KCa(CO3)F (space group P-6m2), valence-band holes by HSE06+SOC -> Seebeck coefficient α for a doping density of 1e+18/cm³ at 900 K 737 μV/K, Seebeck coefficient α for a doping density of 1e+19/cm³ at 900 K 539 μV/K, Seebeck coefficient α for a doping density of 1e+20/cm³ at 900 K 340 μV/K, Seebeck coefficient α for a doping density of 1e+21/cm³ at 900 K 144 μV/K
Sr2CaTe3 (space group Immm) by r2SCAN+rVV10 -> Sr root mean square displacement (1D RMSD) at 298 K 0.107 Å, Ca root mean square displacement (1D RMSD) at 298 K 0.115 Å, Te root mean square displacement (1D RMSD) at 298 K 0.104 Å
Ba2NiPtO6 (space group P-3m1), electrons by r2SCAN+U+SOC (remark: The undoped crystal's own electrons and holes change the coefficient by 10 μV/K or more up to 10¹⁸ per cm³ at 900 K, and the second set's often at heavier doping and lower temperature too. Those values hang on the gap, and on giving electrons and holes the same relaxation time. HSE06 gives these bands a gap of 2.47 eV) -> Seebeck coefficient α for a doping density of 1e+18/cm³ at 900 K -677 μV/K, Seebeck coefficient α for a doping density of 1e+19/cm³ at 900 K -592 μV/K, Seebeck coefficient α for a doping density of 1e+20/cm³ at 900 K -396 μV/K, Seebeck coefficient α for a doping density of 1e+21/cm³ at 900 K -200 μV/K
ZnNiMnF6 (space group P-31c) by r2SCAN+U -> rms displacement of F along c at 298 K 0.108 Å, 298 K rms displacement ⟨u_⊥c²⟩^(1/2) of fluorine atoms 0.101 Å
Ba3SrTa2O9 (space group P6_3/mmc) by DFT-r2SCAN (remark: has imaginary modes) -> frequency of the most unstable phonon mode -121 cm⁻¹, upper limit of the phonon spectrum 851 cm⁻¹
SmScO3 (space group Pnma) by DFT-r2SCAN -> rms displacement of Sm along the a axis at 298 K 0.064 Å, root-mean-square displacement of samarium atoms along b at 298 K 0.074 Å, rms displacement of Sm along c at 298 K 0.070 Å, rms displacement of Sc along the a axis at 298 K 0.061 Å, root-mean-square displacement of scandium atoms along b at 298 K 0.062 Å, rms displacement of Sc along c at 298 K 0.062 Å
GeTa2O6 (space group Cc), 300 K by DFT-r2SCAN -> upper cut-off frequency enclosing 50% of the integrated spectral thermal conductivity κ(ω) for 100 nm grains 64 cm⁻¹, upper cut-off frequency enclosing 90% of the integrated spectral thermal conductivity κ(ω) for 100 nm grains 269 cm⁻¹
Fe3OF5 (space group C2/m), 600 K by r2SCAN+U -> lattice thermal conductivity along the a axis 3.5 W/m·K, lattice thermal conductivity κl in the b direction 3.1 W/m·K, κph ∥ c 3.3 W/m·K
orthorhombic LiMgN by DFT-r2SCAN -> calculated Eg 2.96 eV; vs experimental value: LiMgN (alloy, Fm-3m): band gap = 3.2 eV (photoacoustic spectroscopy)
MgGaAlTe4 (space group I-4), conduction-band electrons by r2SCAN+SOC -> Seebeck coefficient α for a doping density of 1e+18/cm³ at 900 K -528 μV/K, Seebeck coefficient α for a doping density of 1e+19/cm³ at 900 K -333 μV/K, Seebeck coefficient α for a doping density of 1e+20/cm³ at 900 K -165 μV/K, Seebeck coefficient α for a doping density of 1e+21/cm³ at 900 K -88 μV/K
Ag2SnTe2Se (space group Cmc2_1) by HSE06+SOC -> S_undoped(300 K) with DOS scattering -632 μV/K, S_undoped(600 K) with DOS scattering -301 μV/K, S_undoped(900 K) with DOS scattering -197 μV/K
AgF (space group P6_3/mmc), conduction-band electrons by r2SCAN+SOC (remark: The undoped crystal's own electrons and holes change the coefficient by 10 μV/K or more up to 10¹⁹ per cm³ at 300 K, up to 10¹⁹ at 600 K and up to 10²⁰ at 900 K, and the second set's often at heavier doping and lower temperature too. Those values hang on the gap, and on giving electrons and holes the same relaxation time. r2SCAN usually makes a gap too narrow. HSE06 gives these bands a gap of 1.43 eV) -> maximum PF/τ at 300 K 2.6 ×10¹⁰ W/(m K² s), maximum PF/τ at 600 K 6.9 ×10¹⁰ W/(m K² s), maximum PF/τ at 900 K 12 ×10¹⁰ W/(m K² s)
FeNbF6 (space group P-1) by r2SCAN+U -> specific heat cv at 298 K 0.647 J/(g K)
TiPdSi (space group Pnma) by r2SCAN+SOC (remark: The undoped crystal's own electrons and holes change the coefficient by 10 μV/K or more up to 10²¹ per cm³ at 300 K, up to 10²¹ at 600 K and up to 10²¹ at 900 K, and the second set's often at heavier doping and lower temperature too. Those values hang on the overlap, and on giving electrons and holes the same relaxation time. HSE06 gives these bands no gap) -> undoped electrical conductivity over relaxation time at 300 K 21 ×10¹⁸ per Ω m s, undoped electrical conductivity over relaxation time at 600 K 29 ×10¹⁸ per Ω m s, undoped electrical conductivity over relaxation time at 900 K 37 ×10¹⁸ per Ω m s
MnSnO4 (space group I-4m2), at 600 K by r2SCAN+U -> lattice thermal conductivity along the a axis 7.1 W/m·K, lattice thermal conductivity κl in the b direction 7.1 W/m·K, κph ∥ c 4.8 W/m·K
YCuOTe (space group P4/nmm) by DFT-r2SCAN -> highest infrared-active longitudinal optical mode frequency 547 cm⁻¹
CaP2N4 (space group Cc) by DFT-r2SCAN -> maximum Pockels coefficient r_max 2.16 pm/V, largest EO figure of merit n³r 18.8 pm/V, max. EO figure of merit n³r/εr (εr parallel to the field) 1.95 pm/V
mullite-type GdMn2O5, 600 K by r2SCAN+U -> median mean free path of heat carriers 43 nm, median vg of heat-carrying phonons 3.3 km/s, median lifetime of heat-carrying phonons 9.7 ps
Mg3SeS2 (space group Immm) by DFT-r2SCAN (remark: without LO-TO splitting) -> top zone-centre optical mode 281 cm⁻¹
Ag2BeSnS4 (space group I-4) by DFT-r2SCAN -> C11 88.0 GPa, C12 58.4 GPa, C13 57.3 GPa, C33 77.7 GPa, C44 23.0 GPa, C66 32.8 GPa
Sr2PtSnO6 (space group P21/c), at 300 K by DFT-r2SCAN -> median mean free path of heat carriers 21 nm, median vg of heat-carrying phonons 2.9 km/s, median lifetime of heat-carrying phonons 7.1 ps
Ca2NiPtO6 (space group P2_1/c) by r2SCAN+U -> Ca root mean square displacement (1D RMSD) at 298 K 0.087 Å, Ni root mean square displacement (1D RMSD) at 298 K 0.069 Å, Pt root mean square displacement (1D RMSD) at 298 K 0.061 Å, O root mean square displacement (1D RMSD) at 298 K 0.087 Å
Ca2YNbO6 (space group P2_1/c) by DFT-r2SCAN -> Ca root mean square displacement (1D RMSD) at 0 K 0.050 Å, Y root mean square displacement (1D RMSD) at 0 K 0.035 Å, Nb root mean square displacement (1D RMSD) at 0 K 0.032 Å, O root mean square displacement (1D RMSD) at 0 K 0.059 Å
Tl2HgSnSe4 (space group I-42m) by r2SCAN+SOC (remark: The undoped crystal's own electrons and holes change the coefficient by 10 μV/K or more up to 10¹⁹ per cm³ at 900 K, and the second set's often at heavier doping and lower temperature too. Those values hang on the gap, and on giving electrons and holes the same relaxation time. r2SCAN usually makes a gap too narrow. HSE06 gives these bands a gap of 0.91 eV) -> intrinsic Seebeck coefficient along the a axis at 600 K -13 μV/K, intrinsic Seebeck coefficient along the a axis at 900 K -41 μV/K, intrinsic Seebeck coefficient along the c axis at 600 K -494 μV/K, intrinsic Seebeck coefficient along the c axis at 900 K -377 μV/K